Calculated properties

Task: estimate the r2SCAN result for orthorhombic Ca₂RhAgGa (Imm2) (on the lattice of Ca2RhCuGa).
Answer: calculated VBM–CBM gap 0.00 eV

Task: estimate the r2SCAN+D3(BJ)-ATM result for trigonal LaPtSbO₆ (P312).
Answer: calculated VBM–CBM gap 2.82 eV

Q: What does HISS give for hexagonal CrSnO₂ (P6₃/mmc) (-0.75% biaxial strain in the (11-20) plane)?
A: The calculated VBM–CBM gap is 0.00 eV.

Q: What does r2SCAN give for Al6BAs7 (R3m)?
A: The calculated VBM–CBM gap is 0.62 eV.

Q: What does HSE06 give for rhombohedral MgGeN₂ (magnesium germanium nitride) (R3m) (+3% biaxial strain in the (10-10) plane)?
A: The calculated VBM–CBM gap is 1.15 eV.
Experiment gives MgGeN2 (Pna21) a band gap of 4.28 eV (film, optical transmittance).

Task: estimate the r2SCAN+SOC result for cubic Fr₂PdH₆ (Fm-3m) (at 2 GPa).
Answer: calculated VBM–CBM gap 3.45 eV

Task: estimate the HISS result for orthorhombic In₆P₅N (C222).
Answer: calculated VBM–CBM gap 1.13 eV

Q: What does GW (G0W0 from r2SCAN) give for tetragonal ZnIn₂Se₄ (zinc indium selenide) (P-42m) (+2% biaxial strain in the (001) plane)?
A: The calculated VBM–CBM gap is 1.92 eV.
In the lab, unstrained ZnIn2Se4 (defect chalcopyrite, I-4) shows a band gap of 1.82 eV (298 K).

Task: estimate the r2SCAN+rVV10 result for rhombohedral BaSeSO₆ (R3) (+0.8% biaxial strain in the (0001) plane).
Answer: calculated VBM–CBM gap 4.49 eV

Q: What does HISS give for orthorhombic Ti₂PtPd (Cmmm)?
A: The calculated VBM–CBM gap is 0.00 eV.

Task: estimate the DD-PBE0 result for Ca2AsF (Pmmn).
Answer: calculated VBM–CBM gap 1.98 eV

Task: estimate the PBE0 result for Mg6SSe2Te3 (Pm) (+1.2% biaxial strain in the (100) plane).
Answer: calculated VBM–CBM gap 3.48 eV

Task: estimate the rVV10 result for monoclinic SbAsSSe₂ (C2/m).
Answer: calculated VBM–CBM gap 0.00 eV

Q: What does MS0 give for CsCl-type CoSi (Pm-3m) (+1% uniaxial strain along [001])?
A: The calculated VBM–CBM gap is 0.00 eV.

Task: estimate the WC result for triclinic Au₂SbAsS₄ (P1) (-2% biaxial strain in the (010) plane).
Answer: calculated VBM–CBM gap 1.14 eV

Task: estimate the r2SCAN+rVV10 result for cubic Ni₂SnO₄ (Fd-3m) (remark: not the ground state).
Answer: calculated VBM–CBM gap 0.61 eV